1. Bi1 Sb1 Se3 [R3m, no. 160], two-dimensional crystal, 2-layer: r2SCAN (remark: doubtful) EA 4.9 eV
2. HfTe2 [Fd-3m], (001) surface, 11.3 Å film: PBEsol EA 5.1 eV
3. Mo1 S4 W1 [Cm, no. 8], two-dimensional crystal, 1 monolayer: LDA EA 4.1 eV
4. Bi2 Pb1 Se4 [R-3m, no. 166], two-dimensional crystal, 2-layer: rev-vdW-DF2 EA 5.3 eV
5. S3 Se1 W2 [Pm, no. 6], two-dimensional crystal, 2-layer: r2SCAN+rVV10 (remark: doubtful) EA 3.7 eV
6. Ge1 Si1 [P63mc, no. 186], (10-10)-oriented surface, 10.2 Å slab, dangling bonds saturated with H: HSE06@PBE EA 3.4 eV
7. Al3NPAs [P3m1], (11-20) surface, 5.5 Å film: PBE EA 4.4 eV
8. wurtzite ZnSe [P63mc, no. 186], (11-20)-oriented surface, 4.0 Å thick film: PBE0@PBE EA 2.6 eV; vs experiment: ZnSe (F-43m): electron affinity = 4.09 eV (approximate value)
9. Hf3 S4 Se2 [C2/m, no. 12], two-dimensional crystal, 2-layer: HSE06@PBE EA 4.8 eV
10. Hg1 K2 O2 [I4/mmm, no. 139], (100)-oriented surface, 5.8 Å thick film: HSE06@PBE EA 2.4 eV
11. GaAlN2, (11-20) film, about 8 Å thick, with B for the outermost Ga: r2SCAN EA 2.8 eV
12. Ga1 In1 S2 [Pmn21, no. 31], (100)-oriented surface, 7.6 Å thick film: PBEsol EA 4.7 eV
13. N2 Sc1 Y1 [C2/m, no. 12], (010)-oriented surface, 8.3 Å thick film: LDA EA 2.6 eV
14. Al2 As1 P1 [R3m, no. 160], (11-20)-oriented surface, 6.0 Å thick film: HSEsol EA 5.0 eV
15. As2 B6 N3 P1 [P31m, no. 157], (10-10)-oriented surface, 13.4 Å thick film: HSE06 EA 3.6 eV
16. O3 Sn1 Zn1 [C2/m, no. 12], (100)-oriented surface, 6.3 Å thick film: HSE06@PBE EA 5.4 eV
17. Mg4 O5 Zn1 [C2/m, no. 12], (100)-oriented surface, 4.3 Å thick film: PBEsol EA 3.8 eV
18. tetradymite-type Sb2SeTe2, two-dimensional crystal, 2-layer: PBE+D3(BJ) EA 4.3 eV
19. Ge1 O4 Sn1 [P-421m, no. 113], (001)-oriented surface, 6.1 Å thick film: AM05 EA 6.4 eV
20. Cd1 Ge1 O3 [R-3c, no. 167], (11-20)-oriented surface, 10.6 Å thick film: r2SCAN (remark: doubtful: the cells may differ in a second way, such as a distortion that only some of them made, so their differences needn't come from the stated change) EA 4.8 eV
21. Ge4 S3 Se1, two-dimensional crystal: PBEsol EA 3.5 eV
22. α-SnSe [Pnma, no. 62], two-dimensional crystal, 2-layer: LDA EA 3.8 eV; vs experiment: SnSe (orthorhombic (GeS-type, Pnma)): electron affinity = 4.03 eV ((100) face, photoemission plus optical absorption)
23. Hg1 Mg1 Te3 Zn1 [P3m1, no. 156], (11-20)-oriented surface, 9.0 Å thick film: HSE06 EA 3.6 eV
24. Al1 Ga2 N3 [Imm2, no. 44], (010)-oriented surface, 4.8 Å thick film: revPBE EA 3.9 eV
25. Al1 O4 P1 [I-4, no. 82], (100)-oriented surface, 5.1 Å thick film: PBEsol EA 2.7 eV
26. Al1 In1 O3 [P63/mmc, no. 194], (10-10)-oriented surface, 11.3 Å thick film: PBE0@PBE EA 3.5 eV
27. O3 Sc1 Y1 [P21/m, no. 11], (010)-oriented surface, 5.6 Å thick film: PBEsol EA 1.4 eV
28. Ga2Al3P2As3 [Cm], (010) surface, 4.0 Å film: PBE+D3 EA 3.7 eV
29. zinc-blende InN, (110)-oriented surface, 7.1 Å thick film: PBE+D3(BJ) EA 4.6 eV; vs experiment: InN (P63mc): electron affinity = 5.8 eV
30. C1 Ge1 Si4 [Imm2, no. 44], (010)-oriented surface, 3.6 Å thick film: PBE EA 4.2 eV
31. As1 Ga1 In2 Sb2 [Imm2, no. 44], (100)-oriented surface, 8.9 Å thick film: revPBE+D3 EA 3.5 eV
32. θ-Al2O3 [C2/m, no. 12], (001)-oriented surface, 11.0 Å thick film: PBE EA 3.8 eV; vs experiment: Al2O3 (amorphous): electron affinity = 3 eV